r2SCAN meta-GGA predicts that the (3 3 1) surface plane of inverse Heusler Fe2RhGe has a surface energy of 1.8 J/m2.

r2SCAN+U, by a search for non-collinear orders gives copper(I) ferrite (CuFeO2) (I213) a net moment with spins free to turn of 0.00 μB per formula unit.

r2SCAN+rVV10 predicts that Sn2IrO6 (R-3m) has a volume of 12 Å³/atom.

r2SCAN meta-GGA predicts that BaY2WTe6 (barium yttrium tungsten telluride) (P63/m) has a net moment of 0.0 μB/atom.

r2SCAN meta-GGA predicts that In3O4 (indium oxide) (C2/c) has a computed band gap of 0.9 eV.

DFT (PBEsol) gives V4Ga3Ge (P4/mmm) an energy of formation of -0.2 eV/atom.

r2SCAN+rVV10 gives the (1 0 2) surface plane of LiMnAs (lithium manganese arsenide) (P4/nmm) a surface energy of 0.8 J/m2.

HSE06 hybrid DFT gives Li2RuNbO6 (lithium ruthenium niobium oxide) (R-3) a computed least direct gap of 2.62 eV.

r2SCAN meta-GGA predicts that MgAl3O (magnesium aluminum oxide) (P4/nmm) has a volume of 14 Å³/atom.

r2SCAN meta-GGA gives BaV2As2 (I4/mmm) a net moment of 0.0 μB/atom.

r2SCAN meta-GGA predicts that CoMnCr2Te6 (P-31m) has a bulk modulus of 42 GPa.

r2SCAN+U gives BaLaCoRuO6 (P-1) an energy of formation of -2.4 eV/atom.

r2SCAN+rVV10 gives chalcopyrite zinc germanium diphosphide a density of 4.21 g/cm³, an energy above competing phases of -46 meV/atom and a cohesive energy of 3.49 eV/atom. As measured, it has a density of 4.04 g/cm³ (chalcopyrite, 298 K).

r2SCAN+U gives Co7TaO12 (R3) a density of 6.72 g/cm³.

r2SCAN+rVV10 gives Bi2SiTe5 (P-1) a density of 6.61 g/cm³, an energy above competing phases of 18 meV/atom and a cohesive energy of 3.01 eV/atom.

HSE06 hybrid DFT predicts that SrHgTa2O7 (strontium mercury tantalum oxide) (Imma) has an energy of formation of -2.6 eV/atom.

r2SCAN+rVV10 predicts that dibismuth tritelluride (Bi2Te3) (Immm) has a bulk modulus of 29 GPa. As measured, Bi2Te3 (R-3m) has a bulk modulus of 28.1 GPa (powder, equation-of-state fit below 3.2 GPa).

r2SCAN meta-GGA gives cubic GaV4S8 a size of the spin polarisation at Fermi level of 100 % and a lead of parallel spins over the best other order of 13 meV per magnetic atom.

r2SCAN meta-GGA gives the (2 1 1) surface plane of Cr3Ni2C (chromium nickel carbide) (P4132) a surface energy of 2.4 J/m2.

r2SCAN+rVV10 predicts that Ge3C3Sb2 (P-3m1) has a computed band gap of 0.0 eV.

r2SCAN meta-GGA predicts that the (0001) surface plane of intermetallic Mn4CuZnGa2 (R-3m) has a work function of 4.4 eV.

r2SCAN meta-GGA gives the (01-12) surface plane of intermetallic CoNi2 (P-3m1) a surface energy of 2.4 J/m2.

r2SCAN meta-GGA predicts that the (0 1 1) surface plane of intermetallic MnFe2 (Cmcm) has a surface energy of 2.2 J/m2.

r2SCAN+rVV10 predicts that trizinc diarsenide (Zn3As2) (P42/nmc) (spin polarization neglected) has a density of 5.74 g/cm³ and a cohesive energy of 2.43 eV/atom. In experiments on Zn3As2 (D5_9, tetragonal, P42/nmc), the density is 5.578 g/cm³.